Compound	Space group	experiment	Method	Volume per atom [Å3/atom]
Rb2Zn3(SeO3)4	P21/c	volume = 17.32 Å³/atom (293 K, diffraction)	r²SCAN+rVV10	16.9
Al	Fm-3m	volume = 16.41 Å³/atom (diffraction)	revTPSS	16.1